formula  space group  system  measured  theory  calculated band gap [eV]
InGa$_5$N$_6$  Cm, no. 8  -1% (001) biaxial strain  -  PBEsol+D3(BJ)  1.28
AgInCr$_4$Se$_8$  F$\bar{4}$3m, no. 216  -2.25% (111) biaxial strain  -  DFT-PBEsol  0.00
GaAl$_3$O$_6$  R3, no. 146  +1.5% (0001) biaxial strain  GaAl3O6 (alloy, R-3c): band gap 7.88 eV (film, XPS energy-loss onset)  HSE06@PBE  6.65
Cd$_2$ZnS$_2$Se  P3m1, no. 156  -  -  GW (G₀W₀@PBE)  1.73